At the PBE+D3(BJ) level, BP (R-3m, #166) shows a calculated band gap of 0.77 eV. Experimentally, BP (F-43m) has a band gap of 2.1 eV.

According to HSE06@PBE, MgGeO3 (C2/m, #12) has a calculated band gap of 4.45 eV. Measurements on MgGeO3 (Pbca) find an optical gap of 5.68 eV (polycrystal, 295 K, diffuse reflectance).

At the r²SCAN level, CsLiWO4 (F-43m) shows a calculated band gap of 5.05 eV.

According to WC, SnC (P63mc, #186) (uniaxial strain ε = +3% along [1-100]) has a calculated band gap of 0.69 eV.

At the HSE06@PBE level, PbS2O5 (P21/c) (+2% biaxial strain in the (001) plane) shows a calculated band gap of 4.96 eV.

At the PBEsol level, fluorite TiO2 (at a pressure of 6 GPa) shows a calculated band gap of 1.11 eV. In the lab, TiO2 (phase not stated) at ambient pressure shows a band gap of 3.2 eV (pure).

According to HSE03, LuScSi2O7 (C2, #5) has a calculated band gap of 6.44 eV.

According to PBE0, LiInS2 (P3m1) has a calculated band gap of 2.30 eV. When LiInS2 (Pna21) is measured, the band gap is 3.59 eV (298 K).

According to PBEsol, TiMo3C4 (C2/m, #12) ((001)-plane biaxial strain: -0.5%) has a calculated band gap of 0.00 eV.

According to HSE06@PBE, a 2D sheet of SnTe (-0.75% in-plane uniaxial strain perpendicular to the shortest lattice vector) (remark: doubtful: the k-points may have missed a band edge, or a crossing of bands) has a calculated band gap of 0.79 eV.

At the HSEsol level, ordered Mg0.25Cd0.5Zn0.25O (P3m1, #156) ((0001)-plane biaxial strain: -4.5%) shows a calculated band gap of 1.14 eV.

According to TPSS, Ba2TiPbO6 (Amm2) (-1.5% biaxial strain in the (001) plane) has a calculated band gap of 1.10 eV.